1. trigonal Al₃NSb₂ in P3m1, biaxially strained by -3.6% in the (0001) plane: MACE-MPA-0 (machine-learned potential) (remark: doubtful: it relaxed to a cell whose proportions differ from the given one's by over 8%) V/N 21.1 Å3/atom
2. BiP3Se2Te4 in Imm2, at 4 GPa: r2SCAN V/N 23.9 Å3/atom
3. monoclinic SnSiGe₂ in Pm, biaxially strained by -1.5% in the (100) plane: GFN1-xTB (tight binding) V/N 25.0 Å3/atom
4. monoclinic Rb₃Bi₂ in C2/c: SevenNet-0 (machine-learned potential) V/N 48.1 Å3/atom
5. quartz-type GeO₂: SevenNet-l3i5 (machine-learned potential) V/N 14.4 Å3/atom; vs experiment: volume = 13.54 Å³/atom (298 K, diffraction)
6. bcc Au: LAK V/N 19.4 Å3/atom; vs experiment: Au (Fm-3m): volume = 16.96 Å³/atom (diffraction)
7. orthorhombic TaW₂MoP₄ in Amm2: r2SCAN V/N 14.8 Å3/atom
8. rhombohedral TaNb₃Co₈ in R3m, uniaxial strain ε = +1.6% along [0001]: SevenNet-l3i5 (machine-learned potential) V/N 12.8 Å3/atom
9. Cd2SnZnO4 in Amm2, at 4 GPa: LDA V/N 12.8 Å3/atom
10. orthorhombic Mn₂Fe₃Co₃ in Pmm2, uniaxial strain ε = +3.6% along [100]: PBEsol (remark: doubtful) V/N 10.2 Å3/atom
11. Cr3Si-type Nb₃Al: PBE V/N 17.5 Å3/atom
12. rhombohedral YInNi₂O₆ in R3: PET-OMat-S (machine-learned potential) V/N 11.2 Å3/atom
13. tetragonal B₃P₂As in I-4m2, uniaxial strain ε = +0.5% along [100]: GFN1-xTB (tight binding) V/N 12.4 Å3/atom
14. tetragonal Fe₄Co₃Ni in I4/mmm: PBE V/N 11.5 Å3/atom
15. rhombohedral RbNaO₈I₂ in R-3m: PBEsol V/N 17.5 Å3/atom
16. monoclinic Mg₂C₂O₃S₃ in C2: PBE V/N 18.6 Å3/atom